orthorhombic In₆Ti₅Hf (Immm) by DFT-r2SCAN => V/N 19.4 Å³/atom
Ru3CoAl4 (Fmmm) by DFT-r2SCAN => V/N 12.8 Å³/atom
rhombohedral Al₄ZnAs₄Se (R3m) by DFT-HSE06 => V/N 23.0 Å³/atom
hexagonal Al₃IrNb₂ (P6₃/mmc) by BEEF-vdW => V/N 15.7 Å³/atom
monoclinic Pt₄ZrS₅Se₅ (Cm) by r2SCAN+D3(BJ)-ATM => V/N 21.5 Å³/atom
tetragonal Al₂GaBN₄ (I4̄) by DFT-r2SCAN => V/N 9.4 Å³/atom
LaGaN2 (P3121) by SOGGA => V/N 14.8 Å³/atom
triclinic TiS₂I₂ (P1̄) by r2SCAN+D3(BJ) => V/N 28.4 Å³/atom
AlAsSiS (P3m1) by HSE06+D3 => V/N 22.8 Å³/atom
orthorhombic Mn₆Ta₅Hf (Cmmm) by DFT-PBEsol => V/N 14.0 Å³/atom
triclinic Sn₃GaPt₂Sr₂ (P1) by DFT-PBEsol => V/N 23.5 Å³/atom
rhombohedral TmNaS₂ (R3̄m) by DFT-PBEsol => V/N 21.6 Å³/atom; vs experiment: volume 21.88 Å³/atom (293 K, diffraction)
Ti4ZnGeC2 (P-6m2) by DFT-r2SCAN => V/N 13.5 Å³/atom
rhombohedral TiNa₂TeO₆ (R3̄) by DFT-HSE06 => V/N 10.9 Å³/atom
ZnCdHg6Te8 (Pm) by Stillinger-Weber (force field) => V/N 33.0 Å³/atom
orthorhombic CaSr₄Ba (Amm2) by DFT-r2SCAN => V/N 55.9 Å³/atom
orthorhombic InLaO₃ by DFT-r2SCAN => V/N 14.1 Å³/atom; vs experiment: volume 13.97 Å³/atom (295 K, diffraction)
HfVO4 (I41md) by SevenNet-0 (machine-learned potential) => V/N 11.6 Å³/atom
rhombohedral AgNaTeI₆ (R3) by PBEsol+D3 => V/N 34.2 Å³/atom
monoclinic SnAg₅Au₆ (C2/m) by SevenNet-l3i5 (machine-learned potential) => V/N 18.5 Å³/atom
tetragonal AlCu₃Co (I4mm) by SevenNet-0 (machine-learned potential) (remark: doubtful: it relaxed to a cell whose proportions differ from the given one's by over 8%) => V/N 12.1 Å³/atom
Y2CuAgSe4 (Pm) by DFT-PBEsol => V/N 23.7 Å³/atom
triclinic Ta₂MnF₁₂ (P1̄) by rVV10 => V/N 14.2 Å³/atom
triclinic Sn₅GeSi₂C₄ (P1) by DFT-r2SCAN => V/N 18.6 Å³/atom